crystal  space group  case  theory  remark  result  experiment
Ga3P2As  P-3m1  on the lattice of In3P2As  WC  -  density of states within about 0.2 eV of the Fermi level 0.548 states/eV per atom  -
CuPtSn₂  Pnnm, No. 58  +3% biaxial strain in the (001) plane  DFT-PBE  -  density of states within about 0.2 eV of the Fermi level 0.389 states/eV per atom; energy relative to the unstrained cell 12.43 meV/atom  -
VPbSSe3  P3m1  -  DFT (LDA)  -  density of states within about 0.2 eV of the Fermi level 0.642 states/eV per atom; spin polarisation near the Fermi level 50.01 %; largest spin moment on one atom 1.191 μB  -
FeVO₄ (iron vanadate)  Cmmm, No. 65  at 15 GPa  DFT-PBE  -  density of states within about 0.2 eV of the Fermi level 0.627 states/eV per atom; spin polarisation near the Fermi level -69.53 %; largest spin moment on one atom 1.411 μB  FeVO4 (P-1) at ambient pressure: ordered moment 4.51 μB (for Fe, the largest of three sites, along the ellipse's major axis, at 2 K, by neutron diffraction)
AsBGaSb  R3m, No. 160  -  rev-vdW-DF2  -  density of states within about 0.2 eV of the Fermi level 0.371 states/eV per atom; mean Fermi velocity 8.629 10⁵ m/s  -
CrSr₂Te₆Ti  P-3m1, No. 164  -  DFT-PBEsol  -  density of states within about 0.2 eV of the Fermi level 0.577 states/eV per atom; spin polarisation near the Fermi level 10.92 %; largest spin moment on one atom 2.647 μB  -
MnO₆Sr₂Zr  P4/mmm, No. 123  -  PW91  not the ground state; doubtful  density of states within about 0.2 eV of the Fermi level 0.204 states/eV per atom; spin polarisation near the Fermi level 56.88 %  -
S₂Se₂SnV  P3m1, No. 156  +0.75% biaxial strain in the (0001) plane  PBE+D3(BJ)  -  density of states within about 0.2 eV of the Fermi level 0.271 states/eV per atom; spin polarisation near the Fermi level 80.47 %; largest spin moment on one atom 1.150 μB; energy relative to the unstrained cell 0.986 meV/atom; mean in-plane stress, positive in tension 1.067 GPa  -
SnSe (tin selenide)  P6₃/mmc, No. 194  -  DFT (LDA)  -  density of states within about 0.2 eV of the Fermi level 0.181 states/eV per atom; mean Fermi velocity 6.233 10⁵ m/s; shear modulus (Hill average) 25.03 GPa; Young's modulus (Hill average) 65.38 GPa; Poisson's ratio (Hill average) 0.306; longitudinal speed of sound in a polycrystal 3.747 km/s  SnSe (α, Pnma): shear modulus 16 GPa, Young's modulus 39 GPa, Poisson's ratio 0.22, longitudinal speed of sound 2717 m/s
AuInTe₂  R-3m, No. 166  -  DFT-PBE  -  density of states within about 0.2 eV of the Fermi level 0.553 states/eV per atom; mean Fermi velocity 7.836 10⁵ m/s  -
NbS2  -  sheet  PBE+SOC  -  density of states within about 0.2 eV of the Fermi level 0.846 states/eV per atom  -
BN₂Sb  P-6m2, No. 187  -  optB86b-vdW  -  density of states within about 0.2 eV of the Fermi level 0.479 states/eV per atom; mean Fermi velocity 4.478 10⁵ m/s  -
ZnAl2CSi  P3m1  at 3 GPa  DFT (LDA)  -  density of states within about 0.2 eV of the Fermi level 0.253 states/eV per atom  -
germanium-II  -  -  DFT-r2SCAN  -  density of states within about 0.2 eV of the Fermi level 0.383 states/eV per atom; mean Fermi velocity 13.89 10⁵ m/s  -
Ag₂CPb₂Te  P-6m2, No. 187  -  DFT-PBEsol  -  density of states within about 0.2 eV of the Fermi level 0.286 states/eV per atom  -
ZrWCB  R3m  -  rev-vdW-DF2  -  density of states within about 0.2 eV of the Fermi level 0.407 states/eV per atom; mean Fermi velocity 4.443 10⁵ m/s  -